Calculated properties

Crystal; Space group; System; measured; Functional; Remark; Result
cubic HfO6PbRa2; Fm-3m; -; -; r2SCAN; -; "electron density-of-states effective mass 0.49 m0; effective DOS Nc (T = 300 K) 8.7e+18 cm⁻³; energy separation to the next conduction band 3.31 eV; hole effective mass mh* 1.9 m0; valence-band density-of-states effective mass 11 m0; valence band effective density of states Nv at 300 K 9.1e+20 cm⁻³"
monoclinic K2NpPa2Se6; C2/m; -; -; r2SCAN+rVV10; -; conduction-band effective mass 1.30 m0
orthorhombic Rb2S4Zn3; Ibam; -; -; r2SCAN; -; "pressure coefficient of the band gap dE_g/dP 106 meV/GPa; computed volume deformation potential of the band gap aV -3.42 eV; computed aV (lowest direct gap) -3.42 eV; K 32.4 GPa"
orthorhombic AsBe2H2Rb; Cmcm; -; -; r2SCAN; -; "electron density-of-states effective mass 0.67 m0; effective DOS Nc (T = 300 K) 1.4e+19 cm⁻³; energy separation to the next conduction band 0.86 eV; hole effective mass mh* 1.1 m0; valence-band density-of-states effective mass 1.3 m0; valence band effective density of states Nv at 300 K 3.8e+19 cm⁻³"
trigonal Al3O2Sc9; P-3m1; -; -; r2SCAN; metallic, and in good metals electrons carry most of the heat; "bulk/shear modulus ratio 1.58; longitudinal speed of sound 7.09 km s⁻¹; shear wave velocity 4.15 km s⁻¹; average acoustic velocity 4.60 km s⁻¹; Debye temperature (ΘD) 520 K; minimum lattice contribution to the thermal conductivity 1.2 W m-1 K-1"
VIr3In2; P4/mmm; -; -; r2SCAN; -; "free-carrier plasma frequency 4.53 eV; square root of the mean-square Fermi velocity 4.85 ×10⁵ m/s; λ × ρ0 13.0 ×10⁻¹⁶ Ω m²; minimum unscreened plasma frequency 3.90 eV; maximum plasma energy ħω_p 4.81 eV; ρ × λ (best axis) 11.3 ×10⁻¹⁶ Ω m²"
Y3Rh8Zn; R3m; -; -; r2SCAN; -; (ρλ)_max (worst transport axis) 20.0 ×10⁻¹⁶ Ω m²
monoclinic P2Pd8Sn; C2/m; -; -; r2SCAN; -; "palladium 4d density of states at the Fermi energy per eV per palladium atom 0.26; tin 5s density of states at the Fermi energy per eV per tin atom 0.064; tin 5p density of states at the Fermi energy per eV per tin atom 0.53; phosphorus 3p density of states at the Fermi energy per eV per phosphorus atom 0.41"
hexagonal Ir3SiY2; P63/mmc; Ir-193 Mossbauer data; -; r2SCAN; -; iridium isomer shift referenced to metallic iridium 0.55 mm/s
rhombohedral Ba3CaO6Pd; R-3c; -; -; r2SCAN; -; "in-plane electron effective mass m*ab 6.1 m0; effective electron mass in the c direction 4.5 m0"
monoclinic Ag2Cl5La; C2/c; -; -; r2SCAN+rVV10; -; "n(Ag 4d) per atom summed over filled states 9.9; VBM-referenced center of mass of the occupied Ag 4d partial DOS -1.86 eV; n(La 5d) per atom summed over filled states 1.5; n(La 4f) per atom summed over filled states 0.2; VBM-referenced center of mass of the occupied La 4f partial DOS -2.18 eV; n(Cl 3p) per atom summed over filled states 5.5"
h-BN; -; -; "band gap 6.0 eV (hexagonal); BN (hexagonal (layered), P63/mmc): smallest direct gap 6.42 eV (film, 300 K, photocurrent excitation spectroscopy)"; HSE06; -; "computed lowest direct bandgap 4.90 eV; computed band gap with SOC 4.86 eV"
MnPt5Bi; P4/mmm; -; -; r2SCAN; -; "Bader volume averaged over Mn sites 9.5 Å3; Bader volume averaged over Pt sites 18.5 Å3; Bader volume averaged over Bi sites 20.8 Å3"
Ba3Pd2Sb4; C2/m; -; -; r2SCAN+rVV10; -; "average QTAIM charge of Ba 1.25 e; average QTAIM charge of Pd -0.66 e; average QTAIM charge of Sb -0.61 e"
monoclinic STaTe; P21/m; -; -; r2SCAN+rVV10; -; 46 component of the elastic stiffness tensor in Voigt notation -7.2 GPa
rhombohedral C3SSe3Y8; R-3m; -; -; r2SCAN; -; "11 component of the elastic stiffness tensor in Voigt notation 185 GPa; 12 component of the elastic stiffness tensor in Voigt notation 47.0 GPa; 13 component of the elastic stiffness tensor in Voigt notation 51.9 GPa; 33 component of the elastic stiffness tensor in Voigt notation 156 GPa; 44 component of the elastic stiffness tensor in Voigt notation 66.8 GPa; 14 component of the elastic stiffness tensor in Voigt notation -13.5 GPa"
monoclinic ordered VSe1.5S0.5; Pm; -; -; r2SCAN+rVV10; -; cell volume per atom 19.6 Å3/atom
hexagonal ordered ZrZnGa0.5Al0.5; P-6m2; -; -; r2SCAN; -; cell volume per atom 17.2 Å3/atom
monoclinic BaCoO6W; C2; -; -; r2SCAN+U; -; "n(O 2p) per atom summed over filled states 4.9; VBM-referenced center of mass of the occupied O 2p partial DOS -2.39 eV"
ScMgNiRu; F-43m; -; -; r2SCAN; -; "reflectance trough wavelength 430 nm; reflectance at the local minimum of the reflection spectrum 41 %"
grossite Al4CaO7; -; -; -; GW (G₀W₀@r2SCAN); -; "computed lowest direct bandgap 7.25 eV; quasiparticle renormalization factor Z at the VBM 0.80; quasiparticle renormalization factor Z at the CBM 0.87"
NpRu2RhB2; Cmmm; 99Ru Mössbauer spectrum; -; r2SCAN; -; "ruthenium isomer shift referenced to metallic ruthenium -0.18 mm/s; Ru quadrupole coupling constant 0.54 mm/s; zz component of the Ru electric-field-gradient tensor in its principal axis system 6.97 ×10²¹ V/m²; EFG asymmetry parameter η at the Ru site 0.32"
orthorhombic K2NiS4V; Fddd; -; -; r2SCAN; -; "first-neighbor distance r(V–S) 2.17 Å; first-neighbor distance r(Ni–S) 2.24 Å; first-neighbor distance r(K–S) 3.31 Å"
CaCuMnTe3; P21/m; -; -; r2SCAN+rVV10; -; density of states at the Fermi energy 0.38 per eV per atom
monoclinic Nb2TaW; P2/m; -; -; r2SCAN; metallic, and in good metals electrons carry most of the heat; "bulk/shear modulus ratio 4.23; longitudinal speed of sound 4.61 km s⁻¹; shear wave velocity 1.96 km s⁻¹; average acoustic velocity 2.21 km s⁻¹; Debye temperature (ΘD) 254 K; minimum lattice contribution to the thermal conductivity 0.71 W m-1 K-1"
rhombohedral CrSiTe3; R-3; -; Curie temperature 33 K, spin stiffness 20 meV Å² (give or take 3, a mean over directions, at low temperatures, from magnetisation by Bloch's law, on single crystals); r2SCAN+rVV10; -; "Curie temperature 98 K; mean-field ordering temperature 166 K; Curie–Weiss temperature 166 K; width of the magnon spectrum 57 meV; spin wave stiffness D 86 meV Å²; A_exch 0.74 pJ/m"
V3W2Cr4; P-3m1; -; -; r2SCAN; -; "average QTAIM charge of V 0.66 e; average QTAIM charge of W -0.80 e; average QTAIM charge of Cr -0.09 e"
tetragonal AcCdOSb; P4/nmm; -; -; r2SCAN; -; "distance to the convex hull 0.0 meV atom⁻¹; cohesive energy 4.43 eV atom⁻¹; crystallographic density Dx 8.05 g/cm^3; formation energy with SOC -1.935 eV atom⁻¹"
orthorhombic IrPdRhTa; Pmmm; -; -; r2SCAN; -; "ε1 at 633 nm 23; optical dielectric constant (imaginary part, 633 nm) 34"
monoclinic MoO33Ta12; C2; -; -; r2SCAN; -; "11 component of the elastic stiffness tensor in Voigt notation 334 GPa; 12 component of the elastic stiffness tensor in Voigt notation 129 GPa; 13 component of the elastic stiffness tensor in Voigt notation 89.2 GPa; 22 component of the elastic stiffness tensor in Voigt notation 365 GPa; 23 component of the elastic stiffness tensor in Voigt notation 114 GPa; 33 component of the elastic stiffness tensor in Voigt notation 344 GPa"
triclinic N7Ru2Sr5; P-1; -; -; r2SCAN; -; bulk modulus B 76 GPa
tetragonal AgCaFSe; P4/nmm; -; -; r2SCAN shifted to the HSE06 gap; -; "RI at 589 nm (polarization ⊥ c) 2.70; refractive index for 589 nm light polarised parallel to the c-axis 2.55"